{"compound": "MgCu2GeTe4", "space_group": "I-42m, #121", "system": "+1.5% isotropic strain within the (001) plane", "method": "HSE06 hybrid DFT", "calculated energy gap [eV]": 0.92}
{"compound": "Cd5Hg2S6Se", "space_group": "Imm2, #44", "system": "under uniaxial strain of -2% in the [100] direction", "method": "vdW-DF-C09", "calculated energy gap [eV]": 0.30}
{"compound": "ZrHgSe2", "space_group": "R-3m, #166", "method": "PET-OMAD-S (machine-learned potential)", "elastic stiffness coefficient c44 [GPa]": 7.39, "Hill-averaged Poisson ratio": 0.243, "polycrystalline P-wave velocity [km s⁻¹]": 2.451, "S-wave velocity of the polycrystalline material [km s⁻¹]": 1.428, "Debye temperature from elastic constants [K]": 160.3}
{"compound": "HgBe3S2Te2", "space_group": "Cm, #8", "method": "HSE06 hybrid DFT", "volume per atom [A^3/atom]": 22.1}
{"compound": "TlScF6", "space_group": "R-3", "method": "DFT (PBEsol)", "remark": "without LO-TO splitting", "top zone-centre optical mode [cm⁻¹]": 581}
{"compound": "ZrTeSeCl2", "space_group": "Cm, #8", "method": "r²SCAN+D3(BJ)", "average Se nearest-neighbor distance [Å]": 2.516, "average Te nearest-neighbor distance [Å]": 2.516}
{"compound": "WSi", "space_group": "P4/nmm, #129", "method": "sX-LDA", "density of states within about 0.2 eV of the Fermi energy [states/eV per atom]": 0.230, "mean Fermi speed [10⁵ m/s]": 4.930}
{"compound": "silicon monotelluride", "space_group": "P6_3/mmc, #194", "method": "DFT-LDA", "volume per atom [A^3/atom]": 23.4}
{"compound": "SrCaCd", "space_group": "P4/nmm, #129", "method": "DFT (PBEsol)", "lowest zone-center optical phonon frequency (negative if imaginary) [cm⁻¹]": 56.83}
{"compound": "ZnPd2Al4", "space_group": "Cmmm, #65", "method": "optB88-vdW", "density of states within about 0.2 eV of the Fermi energy [states/eV per atom]": 0.225}
{"compound": "CrCu2Pd", "space_group": "P4/mmm, #123", "method": "r2SCAN meta-GGA", "remark": "without LO-TO splitting", "top zone-centre optical mode [cm⁻¹]": 249}
{"compound": "Au3TaSe4", "space_group": "P-43m, #215", "method": "r2SCAN meta-GGA", "directional harmonic mean hole mass ⟨1/mh*⟩⁻¹ [m₀]": 0.432, "arithmetic mean of the Voigt and Reuss shear moduli [GPa]": 16.41, "VRH Young's modulus [GPa]": 42.22, "elastic stiffness coefficient c11 [GPa]": 62.94, "elastic stiffness coefficient c12 [GPa]": 17.89}
{"compound": "Zr2NbAg", "space_group": "P4/mmm", "method": "r2SCAN meta-GGA", "volume per atom [A^3/atom]": 20.3}
{"compound": "2H delafossite silver aluminate", "system": "under uniaxial strain of +3% in the [0001] direction", "method": "r2SCAN meta-GGA", "volume per atom [A^3/atom]": 11.2, "experimental value": "unstrained AgAlO2 (P63/mmc): volume = 11.09 Å³/atom (diffraction)"}
{"compound": "Zr4TiNb3Ge4", "space_group": "I-42m, #121", "method": "r2SCAN meta-GGA", "volume per atom [A^3/atom]": 18.5}
{"compound": "Ta2PdAuAl2", "space_group": "C2/m", "method": "DFT (PBEsol)", "lowest zone-center optical phonon frequency (negative if imaginary) [cm⁻¹]": 58.01}